DFT results

compound; symmetry; system; theory; remark; result; experiment
tetragonal ordered PbHf0.5Zr0.5O3; P4/mmm; -; r2SCAN; -; volume per atom 14.2 A^3/atom; -
trigonal BaHfS3; P3m1; -; MACE-MPA-0 (machine-learned potential); -; volume per atom 25.6 A^3/atom; -
cubic ordered SnZr0.5Ti0.5O3; Fm-3m; -; r2SCAN; -; ΔE_f -2.46 eV/atom; -
rhombohedral ordered Sc0.8Al0.2N; R-3m; -; SevenNet-0+D3(BJ) (machine-learned potential); -; ΔE_f -1.95 eV/atom; -
trigonal PbNbAsO6; P312; -; r2SCAN; -; "elastic modulus C13 66.19 GPa; elastic modulus C33 117.0 GPa; elastic modulus C44 43.07 GPa; ν (Hill average) 0.327; isotropic aggregate V_P 5.260 km s⁻¹; S-wave velocity of the polycrystalline material 2.666 km s⁻¹"; -
monoclinic ordered W0.5Mo0.5O3; P21/m; (001) in-plane biaxial strain of +2%; rev-vdW-DF2; -; volume per atom 12.9 A^3/atom; -
wurtzite InAs; -; ε_biax = -3% in the (0001) plane, all other strains zero; PBEsol; -; "average nearest-neighbor distance ⟨d_NN⟩ 2.580 Å; smallest first-neighbour distance of indium 2.580 Å; longest In–neighbour distance in the first coordination sphere 2.602 Å"; -
monoclinic ordered GaSbSe0.5Te2.5; Pm; -; LDA; doubtful: it includes the strain energy of another functional's geometry; ΔE_f -0.16 eV/atom; -
orthorhombic VNbO4; Cmmm; (010) in-plane biaxial strain of +2%; PBEsol; -; "electronic DOS in a window of about ±0.2 eV centered on the Fermi energy 0.595 states/eV per atom; spin polarization near the Fermi level 84.79 %; largest local spin magnetic moment μ_spin 1.259 μB; strain energy 13.91 meV/atom; average of the two in-plane principal stresses (tension taken as positive) 10.10 GPa"; -
wurtzite MgTe; -; (11-20) in-plane biaxial strain of -1%; PBE; -; volume per atom 34.1 A^3/atom; unstrained MgTe (P63mc): volume 33.00 Å³/atom (diffraction)
tetragonal CrN; I4/mmm; [100], [001] shear strain component = +1.2%; PET-OMat-S (machine-learned potential); -; "strain energy 0.389 meV/atom; σ_shear 1.247 GPa"; -
orthorhombic LiCaN; Pnma; (001) in-plane biaxial strain of +1%; PBEsol; -; calculated minimum direct band gap 1.470 eV; -